LaOs2Cd2C (P4/mmm) by HSE06 -> formation energy 0.12 eV per atom
Ag3CuY4Te8 (P-4) by r²SCAN -> formation energy -0.89 eV per atom
Ag2CdSiSTe3 (Cm) by r²SCAN+D4 (remark: doubtful: it includes the strain energy of another functional's geometry) -> formation energy -0.28 eV per atom
PdNi3 (Imm2), FM by PBEsol -> formation energy 0.08 eV per atom
V6SnSi (Pm-3) by HSE06 -> formation energy -0.32 eV per atom
Ni4Pt5Cu (P4/mmm) by MACE-MPA-0 (machine-learned potential) -> formation energy -0.10 eV per atom
Sn7Si5 (Pm) by PBEsol -> formation energy 0.13 eV per atom
FePtPdCo (I-4m2) by SevenNet-l3i5 (machine-learned potential) -> formation energy -0.08 eV per atom
C10H12N4O5Se (P1) by rVV10 -> formation energy -0.39 eV per atom
Na3FeAs2 (Ibam) by PBE -> formation energy -0.33 eV per atom
Hf4NbMoSe6Te6 (P1) by r²SCAN+rVV10 -> formation energy -0.98 eV per atom
Cu3Fe7Ni2Pd2 (P4mm) by HSE06 (remark: doubtful: it includes the strain energy of another functional's geometry) -> formation energy -0.05 eV per atom
V7Ge (Pm-3) by r²SCAN+rVV10 -> formation energy -0.22 eV per atom
tetragonal palladium(II) fluoride, relaxed from the rutile structure by HSE06 (remark: doubtful: it includes the strain energy of another functional's geometry) -> formation energy -1.13 eV per atom; vs lab value: formation enthalpy -495 kJ/mol (at 298 K, by solution calorimetry)
MoPdNi2Ge2 (P4mm) by PBEsol -> formation energy -0.29 eV per atom
Ti4CoHg (P4/mmm) by mBEEF -> formation energy -0.27 eV per atom